Computed values

Calculations on Y3Ni2Cu [P4/mmm, no. 123] with DFT-r2SCAN yield a volume of 19.7 Å³ per atom.
When C20H16N2O2 (P-1) is measured, the volume is 9.71 Å³/atom (100 K, diffraction). Calculations on C20H16N2O2 [P-1] with r2SCAN+rVV10 yield a volume of 9.3 Å³ per atom.
With DFT-r2SCAN, we obtain for SrLaIr4Ge4 [P4/mmm, no. 123] a volume of 18.8 Å³ per atom.
With DFT-r2SCAN, we obtain for Sr2Mn2O4Te [Pnma] a volume of 17.7 Å³ per atom.
Calculations on Sr3Rh2 [Cmmm] with DFT-r2SCAN yield a volume of 32.5 Å³ per atom.
With r2SCAN+rVV10, we obtain for C20H12F4N2 [P21/c, no. 14] a volume of 9.5 Å³ per atom.
With DFT-r2SCAN, we obtain for CrAg2Au8 [P-1] a volume of 17.3 Å³ per atom.
With r2SCAN+rVV10, we obtain for FrRuCl6 [R-3m, no. 166] a volume of 29.8 Å³ per atom.
Calculations on Ba9S2Br14 [P-3, no. 147] with r2SCAN+rVV10 yield a volume of 39.3 Å³ per atom.
With DFT-r2SCAN, we obtain for LaCuMnSe3 [P21/m] a volume of 22.8 Å³ per atom.
Calculations on V5W5Mo2 [C2/m, no. 12] with DFT-r2SCAN yield a volume of 14.7 Å³ per atom.
Measurements on C4H12N2O6V2 (P21/c) find a volume of 8.82 Å³/atom (293 K, diffraction). With r2SCAN+U+rVV10, we obtain for C4H12N2O6V2 [P21/c, no. 14] a volume of 8.8 Å³ per atom.